Computed values

Compound, Space group, Case, Method, Theoretical smallest direct gap [eV], measured
ThNF, R-3m, "(10-10) surface, 4.6 Å film", HSE, 2.109, bulk ThNF (R-3m): band gap = 3.0 eV (approximate experimental value)